Simulation summary

Calculations on a neutral S vacancy (6-fold site) in Na2NbVS4 in P-6m2 (32-atom cell) with N12-SX (remark: doubtful: a missing or small moment may come from starting with too little spin, or none) yield a computed widest band gap in the vicinity of the Fermi level of 0.269 eV and a computed electronic gap between occupied and empty levels of 0.269 eV. Calculations on Ga substituting for Cd in wurtzite CdTe in P63mc (1 in 18) with HISS (remark: doubtful: the moment doesn't fit the electron count, so bands are partly filled on this k-mesh) yield a computed widest band gap in the vicinity of the Fermi level of 1.256 eV, a computed electronic gap between occupied and empty levels of 0.000 eV, a total spin magnetic moment of the cell of 0.750 Bohr magnetons and a largest local magnetic moment (spin contribution) of 0.196 Bohr magnetons. In experiments on CdTe (P63mc), the band gap is 1.47 eV (film, UV-Vis absorption). Calculations on the (010) surface of TiMoTaC3 in C2/m (4.6 Å film) with r²SCAN yield a computed energy band gap of 0.00 eV. With r²SCAN, we obtain for the neutral oxygen vacancy (next to 2 Al) in trigonal Sr₃TiAl₂O₉ in P-3m1 (45-atom cell) an electronic density of states near the Fermi level (within about 0.4 eV) of 0.425 states/eV per atom. Calculations on the (110) surface plane of tetragonal Ta₂WMo₃N₄ in P4mm (4.2 Å film) with r²SCAN yield an average nearest-neighbor distance ⟨dNN⟩ of 2.096 Å, a film thickness measured between the outermost atomic centers of 2.578 Å and a minimum interatomic distance of 2.048 Å. Calculations on the (110) surface of AuCuF6 in P21/c (8.6 Å film) with PET-MAD-S 1.6 (machine-learned potential) yield an E_surf of 0.59 J/m2. With r²SCAN, we obtain for orthorhombic RuCoAl₂ in Pmm2 a lattice parameter a of 2.922 Å, a lattice parameter b of 5.822 Å and a lattice constant c of 8.708 Å. With MACE-MPA-0 (machine-learned potential), we obtain for the (010) surface plane of monoclinic CaMgF₄ in C2/c (10.8 Å film) an E_surf of 0.43 J/m2. Calculations on the (110) surface plane of L21 ZrCo₂Al (6.4 Å film) with DFT-LDA (remark: doubtful: it includes the strain energy of another functional's geometry) yield an E_surf of 2.24 J/m2. With GGA-PBEsol, we obtain for the neutral palladium vacancy in monoclinic Sc₅Pd₄Ge₆ in C2/m (30-atom cell) an electronic density of states near the Fermi level (within about 0.4 eV) of 0.375 states/eV per atom. Calculations on the (100) surface plane of orthorhombic GaAlNAs in Pmn2₁ (3.5 Å film) with GGA-PBEsol yield a valence band maximum below the vacuum level of 5.55 eV. With vdW-DF2, we obtain for monoclinic MoAl₄ in Cm an electronic density of states near the Fermi level (within about 0.4 eV) of 0.381 states/eV per atom. With HSE, we obtain for a niobium substitutional on molybdenum in rhombohedral W₇Mo in R-3m (1 in 4) an electronic density of states near the Fermi level (within about 0.4 eV) of 0.327 states/eV per atom. With r²SCAN+SOC, we obtain for a bismuth substitutional on ruthenium in marcasite-type ruthenium dinitride (1 in 8) a ΔE_sub of 3.29 eV. Calculations on AuCuSnBi in P3m1 with PET-MAD-S 1.6 (machine-learned potential) yield a ΔEf of -0.01 eV/atom. With r²SCAN, we obtain for Mn substituting for Ag in BaAgTeF in P4/nmm (1 in 8) a lattice parameter a of 4.555 Å, a lattice constant c of 9.644 Å, a mean distance between the dopant and its 8 nearest neighbours of 3.040 Å and a per-atom volume change ΔV/V0 of -0.252 %. With HSE, we obtain for the (010) surface plane of monoclinic Cu₂ZnSnSeTe₃ in Cm (4.2 Å film) (remark: doubtful: it includes the strain energy of another functional's geometry) an E_surf of 0.34 J/m2. Calculations on the (010) surface plane of monoclinic SrHOBr in C2/m (10.6 Å film) with GGA-PBEsol yield a conduction band minimum below the vacuum level of 1.77 eV. With GGA-PBEsol, we obtain for the (11-20) surface of CdS in R3m (4.1 Å film) a valence band maximum below the vacuum level of 6.10 eV. As measured, CdS (P63mc) has an ionisation energy of 7.21 eV. Calculations on Al substituting for Hg in AgHg2TlS4 in I-42m (1 in 8) with GGA-PBEsol yield a computed electronic gap between occupied and empty levels of 0.000 eV. With GGA-PBEsol, we obtain for tetragonal PtPd₄Ni₄ in I4/mmm a lattice parameter a of 7.984 Å, a lattice constant c of 3.650 Å, a volumetric mass density of 12.21 g/cc, an average nearest-neighbor distance ⟨dNN⟩ of 2.596 Å and a minimum interatomic distance of 2.595 Å. Calculations on monoclinic lanthanum tantalate in P2₁/c with DFT-LDA (remark: doubtful: it includes the strain energy of another functional's geometry) yield a ΔEf of -3.63 eV/atom. With HSE, we obtain for the (001) surface plane of scheelite-type potassium pertechnetate in I4₁/a (9.4 Å film) a computed energy band gap of 4.84 eV. With GGA-PBEsol, we obtain for monoclinic Pb₃Ti₂SnO₉ in Cm a ΔEf of -2.09 eV/atom.